Calculated properties

AgAlSe2 [P-4m2] by GW (G0W0 from HSE06) → calculated band gap 2.18 eV [expt.: AgAlSe2 (I-42d): band gap 2.55 eV]
ZnHgYLa [F4̄3m] by GGA-PBEsol → volume 25.3 Å³/atom
Zr₄C₃P [Pm3̄m] by r²SCAN → volume 14.5 Å³/atom
Ru₂ZrSb [P4/mmm] by GGA-PBEsol → resistivity at 300 K 50.0 μΩ cm
SiSn [P-6m2], -2% biaxial strain in the (0001) plane by HSE → calculated band gap 0.64 eV
PdPtTe₃S [Cm] by PBEsol+DMFT → largest lasting moment of a d shell in the paramagnet 0.056 μB, largest instantaneous moment of a d shell 0.886 μB, mass enhancement of the quasiparticles 1.022
HgNi₂FeN [P4/mmm], cell parameters taken from FeNi₂ZnN by LDA → magnetic moment 0.36 μB/atom
SnHfGe₂O₈ [C2/m] by r²SCAN → lattice constant a 9.231 Å, lattice constant b 6.094 Å, lattice constant c 4.616 Å, density 7.298 g/cm³, mean distance to the nearest neighbour 1.925 Å, β of the conventional cell 90.97 °
ordered Ga₀.₂₅Al₀.₇₅P₀.₇₅Sb₀.₂₅ [Cm], 1 GPa by r²SCAN → calculated smallest direct gap 0.689 eV
Rb2LiMoF6 [Fm-3m] by HISS → volume 14.6 Å³/atom
Au₃Rb₂CsSb₂ [R3̄m], cell parameters taken from CsRb₂Au₃As₂ by DD-r2SCANH → calculated smallest direct gap 1.773 eV
ZnInGe3 [Cm] by GGA-PBEsol (remark: without LO-TO splitting) → highest zone-center phonon 240 cm-1
Nb₂HfN [P4/nmm], (001) biaxial strain, ε = +2% by r²SCAN → energy relative to the unstrained cell 10.65 meV/atom, mean in-plane stress, positive in tension 5.338 GPa
LuLaMgSiO₆ [R3] by GGA-PBEsol → formation energy -3.20 eV/atom
Ga₃ZnBa [I4̄m2] by LDA → volume 20.7 Å³/atom
Na2ScGaS4 [I-4] by r²SCAN (remark: without LO-TO splitting) → highest zone-center phonon 362 cm-1